DFT results

Within r2SCAN, Sn2S3Se (Imm2) (+1.5% biaxial strain in the (001) plane) is found to have an atomic volume of 25.0 A^3/atom. NbTaLi8K2O10 (P1, No. 1) ((010) biaxial strain, ε = -0.8%) was studied in SevenNet-0 (machine-learned potential), where its atomic volume equals 11.3 A^3/atom. NbPb2YO6 (P4/mmm, No. 123) was studied in PBEsol, where its atomic volume equals 14.5 A^3/atom. Within PBEsol, NiTi5BSi2 (Amm2, No. 38) ((001) biaxial strain, ε = -1%) is found to have an atomic volume of 13.3 A^3/atom. Zn3Mn (P6_3/mmc, No. 194) (uniaxial strain ∥ [1-100]: -1%) was studied in PBEsol, where its atomic volume equals 13.2 A^3/atom. In experiments on unstrained Zn3Mn (Pm-3m), the volume is 14.38 Å³/atom (diffraction). ZnSnPAs (I212121) (-2% biaxial strain in the (001) plane) was studied in PET-MAD-S 1.6 (machine-learned potential), where its atomic volume equals 23.5 A^3/atom. Within PBE, BiAu2AsO8 (C2, No. 5) is found to have an atomic volume of 17.3 A^3/atom. Within PBE, B2 RuZr (Pm-3m) is found to have an atomic volume of 17.5 A^3/atom. When it is measured, the volume is 17.16 Å³/atom (diffraction).